First-principles data

beryllium silicate [#122] was studied in DD-r2SCANH, where its theoretical bandgap energy equals 10.23 eV. Experimentally, Be2SiO4 (R-3) has a band gap of 8.5 eV (single crystal, 300 K, estimate from VUV reflection and luminescence excitation spectra).

Within HSE06, BaAs4O6Te [#191] is found to have a theoretical bandgap energy of 1.34 eV.

Within HSE06, Li2HfI6 [#148] is found to have a theoretical bandgap energy of 3.03 eV.

Cs3As2Cl9 [#164] was studied in HSE06, where its theoretical bandgap energy equals 3.21 eV.

Pd6AuBi [#123] was studied in r2SCAN+rVV10, where its theoretical bandgap energy equals 0.00 eV.

Within HSE06, LiYS2 [R-3m] is found to have a theoretical bandgap energy of 2.90 eV.

Within r2SCAN+rVV10, SrMo2N3 [#160] is found to have a theoretical bandgap energy of 0.00 eV.

Within r²SCAN, RbLiMgO2 [#119] is found to have a theoretical bandgap energy of 4.18 eV.

Cu4ZrS4 [P-42m] was studied in HSE06+D3, where its theoretical bandgap energy equals 2.19 eV.

alpha-sodium aluminate was studied in HSE06, where its theoretical bandgap energy equals 6.86 eV.

Within HSE06, phoenicochroite (basic lead chromate) is found to have a theoretical bandgap energy of 2.47 eV. When Pb2CrO5 (C2/m) is measured, the band gap is 2.2 eV (film, spectral photoconductivity).

SrGa2Se4 [Cccm] was studied in HSE06+D3, where its theoretical bandgap energy equals 2.75 eV.